crystal, space group, case, functional, remark, computed bandgap [eV], expt.
AgAu, P4/mmm, "(101) surface, 14.1 Å film", DFT-PBEsol, -, 0.00, -
wurtzite BP(10-10) slab, -, 5.5 Å thick film, HSE06@PBE, -, 1.74, "bulk BP (F-43m): band gap = 2.2 eV (powder, optical spectroscopy)"
CdZn2O3, "R3, rhombohedral", -, DFT (LDA), -, 0.15, -
MgGeO3, C2/m, "(001) surface, 22.9 Å film", PBE0, -, 3.79, "bulk MgGeO3 (Pbca): optical gap = 5.68 eV (polycrystal, 295 K, diffuse reflectance)"
Zn5S2Se2Te(100) slab, "Imm2, orthorhombic", 6.0 Å thick film, HSE03, -, 2.07, -
WO2, "P63/mmc, hexagonal", "two-dimensional crystal, 3 monolayers", DFT-PBE, -, 1.15, -
BaZnOS, "Cmcm, orthorhombic", -, revTPSS, -, 2.27, "band gap = 3.9 eV (powder, diffuse reflectance)"
ordered WSe1.5Te0.5, "C2/m, monoclinic", -, HSE06@PBE, -, 1.28, -
Pt3PdBi7Sb, R3, -, DFT-PBE, -, 0.00, -
ordered Ga0.5In1.5O3, "Pm, monoclinic", -, HSE06@PBE, -, 2.41, -
Mg6SiSn2(001) slab, "Immm, orthorhombic", 21.0 Å thick film, DFT-PBEsol, doubtful: the gap is so narrow that the bands may be crossed or inverted, 0.04, -
β-Ga2O3(100) slab, -, 11.9 Å thick film, HSE06@PBE, -, 3.94, "bulk Ga2O3 (β, C2/m): optical gap = 4.7 eV (single crystal, (100) face, UV transmission)"
SrAg2Si2, "I4/mmm, tetragonal", -, DFT (LDA), -, 0.00, -
ordered Cd0.5Zn0.5Se(010) slab, "Pmc21, orthorhombic", 7.2 Å thick film, HSE06@PBE, -, 2.44, "bulk Cd0.5Zn0.5Se (alloy, F-43m): band gap = 2.1 eV (experimental value quoted from Adachi's 2009 compilation)"
Tl3AsSe2S(010) slab, "Cm, monoclinic", 14.4 Å thick film, MS2, -, 1.23, -
ZrAlN2, P-3m1, -, DFT-PBEsol, -, 0.00, -
fcc Pt(111) slab, -, 16.0 Å thick film, DFT-PBEsol, -, 0.00, "bulk Pt (Fm-3m): band gap = 0 eV (a metal, no gap)"
Cd2ZnS2Se(100) slab, "I-4m2, tetragonal", 8.1 Å thick film, PBE0@PBE, -, 3.19, -
Cu3Au-type LiAu3(111) slab, -, 4.6 Å thick film, RPBE+D3, -, 0.00, -
MgAu, -, "(110)-oriented slab, ≈9 Å thick, Mg → Zn substitution at the outermost Mg sites", DFT-PBEsol, -, 0.00, -
Sc2InGaO6, "R3, rhombohedral", -, TPSS, -, 3.26, -
ZnFeTe2, P-3m1, "(11-20) surface, 10.4 Å film", DFT-PBE, doubtful, 0.00, -
MgCd2ZnTe3S, "P1, triclinic", -, HSE06@PBE, -, 1.93, -
KHg2(110) slab, "Imma, orthorhombic", 4.3 Å thick film, DFT-r2SCAN, -, 0.00, "bulk KHg2 (Imma): band gap = 0 eV (a metal, no gap)"
ZnBr2, -, two-dimensional crystal, WC, -, 3.43, -
rutile (TiO2), -, "(110) slab, 9.6 Å thick film", r2SCAN+rVV10, -, 1.76, "bulk TiO2 (rutile, P42/mnm): band gap = 3.0 eV (bulk)"
CoIrSi4, P4/mmm, "(101) surface, 6.4 Å film", DFT-PBE, -, 0.00, -
α-GeSe, Pnma, "sheet, 2 layers", HSE06@PBE, -, 1.46, "GeSe (Pnma): band gap = 1.26 eV (nanostructure, 4 layers, diffuse reflectance)"
GeSb2Se2Te2, "R3m, rhombohedral", "two-dimensional crystal, number of layers: 1", rVV10, -, 0.62, -
Ga2Al2P3As(010) slab, "Cm, monoclinic", 3.9 Å thick film, WC, -, 2.00, -
ordered K2Se2.5S0.5, "Cm, monoclinic", -, PBE+D4, -, 0.73, -
rutile RhO2, -, -, optB88-vdW, -, 0.00, -